Simulation summary

AuInMg2 (space group Fm-3m, cubic); LDA; volume per atom 18.7 A^3/atom
BiTlSe3 (space group R3m); PET-OMAD-S+D3(BJ) (machine-learned potential); elastic constant C11 72.44 GPa; elastic constant C12 47.43 GPa; elastic constant C13 42.91 GPa; elastic constant C33 71.47 GPa; elastic constant C44 -0.85 GPa
TaAlCu4 (space group F-43m); EAM (force field); longitudinal sound velocity v_l (polycrystalline) 4.343 km s⁻¹; transverse acoustic velocity v_T in polycrystalline form 2.295 km s⁻¹; Debye temperature (elastic) 320.3 K
β-O2Se (space group Pmc21, orthorhombic), (001) in-plane biaxial strain of +0.8%; rVV10; calculated bandgap 3.27 eV
cotunnite HfO2 (space group Pnma, orthorhombic), (001) in-plane biaxial strain of +2.4%; RS-DDH; calculated bandgap 5.22 eV [measured: HfO2 (phase not stated): band gap = 6.0 eV (gate dielectric)]
BaO (space group P63/mmc), started as wurtzite; r2SCAN (remark: without LO-TO splitting); highest Γ-point phonon frequency 252 cm⁻¹ [measured: BaO (Fm-3m): highest zone-centre phonon = 146 cm⁻¹ (infrared TO mode)]
TiTaGaC (space group P-3m1); LDA; volume per atom 13.4 A^3/atom
BaCd2AgSi (space group I4mm); PBEsol; B_0 59 GPa